Simulation summary

Within vdW-DF-cx, Ba$_{2}$CuAgGe$_{6}$ (Amm2, No. 38) is found to have a DOS within ~0.4 eV of E$_{F}$ of 0.273 states/eV per atom.
Within HSE06, Sn$_{2}$SiGe$_{2}$ (Imm2, No. 44) is found to have a DOS within ~0.4 eV of E$_{F}$ of 0.034 states/eV per atom and a mixing energy relative to Sn$_{2}$Si$_{3}$ and Sn$_{2}$Ge$_{3}$ in the Imm2 structure of 2.841 meV atom⁻¹.
In the lab, YMn2Si2 (I4/mmm) shows an ordered moment of 2.4 μB (for Mn, 80 K, neutron powder diffraction). YMn2Si2 (Fmmm) was studied in r²SCAN+rVV10, where its DOS within ~0.4 eV of E$_{F}$ equals 0.530 states/eV per atom, its spin polarization P close to the Fermi level equals -26.07 % and its largest local magnetic moment (spin contribution) equals 2.427 μB.
VIr$_{5}$ (Cmmm, No. 65) was studied in r2SCAN, where its DOS within ~0.4 eV of E$_{F}$ equals 0.691 states/eV per atom.
WVC$_{2}$ (P31m, No. 157) (on the lattice of WTiC2) was studied in HSE06, where its DOS within ~0.4 eV of E$_{F}$ equals 0.261 states/eV per atom.
Ta$_{4}$ZrNbW$_{2}$Co$_{4}$ (Amm2, No. 38) (-0.75% biaxial strain in the (001) plane) was studied in HSE06, where its DOS within ~0.4 eV of E$_{F}$ equals 0.639 states/eV per atom, its E(ε) − E(0) equals 1.242 meV atom⁻¹ and its mean in-plane stress σ$_{∥}$ (positive = tensile) equals -1.917 GPa.
BaSrAg$_{2}$Ga$_{6}$ (Amm2, No. 38) was studied in SOGGA, where its DOS within ~0.4 eV of E$_{F}$ equals 0.381 states/eV per atom and its mixing energy relative to BaAgGa$_{3}$ and SrAgGa$_{3}$ in the I4mm structure equals 0.294 meV atom⁻¹.
Within HSE06, Al2MoNi (Cmmm) is found to have a DOS within ~0.4 eV of E$_{F}$ of 0.338 states/eV per atom and a highest Γ-point phonon frequency of the simulation cell of 348.0 cm-1.
Within HISS, V$_{3}$PdAu (Fmm2, No. 42) is found to have a DOS within ~0.4 eV of E$_{F}$ of 0.508 states/eV per atom.
Zr8LiPdAg2 (I4/mmm) (+1.5% shear strain between [100] and [001]) was studied in HSE06, where its DOS within ~0.4 eV of E$_{F}$ equals 0.481 states/eV per atom, its E(ε) − E(0) equals 0.826 meV atom⁻¹ and its shear stress τ equals 0.863 GPa.
LaCr$_{2}$SiGeC (P4mm, No. 99) was studied in PBEsol, where its DOS within ~0.4 eV of E$_{F}$ equals 0.728 states/eV per atom, its spin polarization P close to the Fermi level equals 4.56 % and its largest local magnetic moment (spin contribution) equals 0.288 μB.
Within PBEsol, NiRhAl3 (Cmcm) is found to have a DOS within ~0.4 eV of E$_{F}$ of 0.369 states/eV per atom, a Voigt–Reuss–Hill shear modulus of 48.58 GPa, a modulus of elasticity (Hill average) of 132.6 GPa, a highest Γ-point phonon frequency of the simulation cell of 395.2 cm-1, a mixing energy relative to Ni$_{2}$Al$_{3}$ and Rh$_{2}$Al$_{3}$ in the I4/mmm structure of 12.67 meV atom⁻¹ and a polycrystalline Poisson's ratio ν (Hill average) of 0.365.
Mg2CoZnCu2 (C2/m) was studied in r²SCAN+rVV10, where its DOS within ~0.4 eV of E$_{F}$ equals 0.569 states/eV per atom and its mixing energy relative to Mg$_{2}$CoZn$_{3}$ and Mg$_{2}$CoCu$_{3}$ in the R$\bar{3}$m structure equals -29.92 meV atom⁻¹.
TiSe3 (P21/m) was studied in GFN1-xTB (tight binding) (remark: doubtful), where its DOS within ~0.4 eV of E$_{F}$ equals 0.536 states/eV per atom and its highest Γ-point phonon frequency of the simulation cell equals 286.9 cm-1.
Within AM05, Ru$_{10}$SiGe (C2/m, No. 12) is found to have a DOS within ~0.4 eV of E$_{F}$ of 1.053 states/eV per atom.
V$_{2}$Rh$_{2}$ZnIn (P4mm, No. 99) was studied in optPBE-vdW (remark: doubtful), where its DOS within ~0.4 eV of E$_{F}$ equals 0.863 states/eV per atom.
Sc$_{2}$RuIr (P4/mmm, No. 123) was studied in revTPSS, where its DOS within ~0.4 eV of E$_{F}$ equals 0.517 states/eV per atom.
Within vdW-DF-cx, HfSc3Ga4Sb4 (I4mm) is found to have a DOS within ~0.4 eV of E$_{F}$ of 0.451 states/eV per atom.
Within r²SCAN+rVV10, Mn$_{2}$Fe$_{4}$Al$_{3}$In$_{3}$ (I4/mmm, No. 139) is found to have a DOS within ~0.4 eV of E$_{F}$ of 0.530 states/eV per atom, a spin polarization P close to the Fermi level of -45.10 % and a largest local magnetic moment (spin contribution) of 3.454 μB.
Within PBEsol, Zr$_{5}$NbC$_{2}$N$_{4}$ (P$\bar{6}$m2, No. 187) is found to have a DOS within ~0.4 eV of E$_{F}$ of 0.251 states/eV per atom, a Voigt–Reuss–Hill shear modulus of 155.4 GPa, a modulus of elasticity (Hill average) of 388.8 GPa, a c$_{11}$ of 490.2 GPa, a c$_{12}$ of 152.1 GPa and a c$_{13}$ of 124.8 GPa.
Au$_{2}$InO$_{4}$ (I4$_{1}$/a, No. 88) was studied in BEEF-vdW, where its DOS within ~0.4 eV of E$_{F}$ equals 0.483 states/eV per atom.
In3NPSb (P1) was studied in HSE06, where its DOS within ~0.4 eV of E$_{F}$ equals 0.069 states/eV per atom.
ZnHfBi (P4/nmm, No. 129) was studied in HISS, where its DOS within ~0.4 eV of E$_{F}$ equals 0.331 states/eV per atom.
LaNb$_{2}$Ru$_{3}$ (P4/mmm, No. 123) was studied in WC, where its DOS within ~0.4 eV of E$_{F}$ equals 0.687 states/eV per atom.
Nb9FeRu2 (C2/m) was studied in LDA, where its DOS within ~0.4 eV of E$_{F}$ equals 0.722 states/eV per atom.
Within SG4, Nb3W2 (Fmmm) is found to have a DOS within ~0.4 eV of E$_{F}$ of 0.873 states/eV per atom.
Within AM05, Zr$_{8}$Fe$_{3}$Ni (P422, No. 89) is found to have a DOS within ~0.4 eV of E$_{F}$ of 1.125 states/eV per atom.
Y$_{2}$MnV$_{3}$Al$_{4}$C$_{2}$ (Fmmm, No. 69) was studied in r²SCAN+rVV10 (remark: not the ground state), where its DOS within ~0.4 eV of E$_{F}$ equals 0.443 states/eV per atom, its spin polarization P close to the Fermi level equals -4.39 % and its largest local magnetic moment (spin contribution) equals 2.663 μB.
WAuSe$_{4}$ (P2/m, No. 10) was studied in r2SCAN, where its DOS within ~0.4 eV of E$_{F}$ equals 0.404 states/eV per atom and its highest Γ-point phonon frequency of the simulation cell equals 224.6 cm-1.
Within r²SCAN+rVV10, Pd4AgAu3 (R-3m) is found to have a DOS within ~0.4 eV of E$_{F}$ of 0.681 states/eV per atom.
Within r2SCAN, MgCd$_{3}$B$_{8}$ (P6/mmm, No. 191) is found to have a DOS within ~0.4 eV of E$_{F}$ of 0.203 states/eV per atom and a mixing energy relative to MgB$_{2}$ and CdB$_{2}$ in the P6/mmm structure of 12.03 meV atom⁻¹.
Within rMS-RPBEl, CdHgO$_{2}$ (P4/mmm, No. 123) is found to have a DOS within ~0.4 eV of E$_{F}$ of 0.197 states/eV per atom and a mixing energy relative to CdO and HgO in the Fm$\bar{3}$m structure of 2.322 meV atom⁻¹.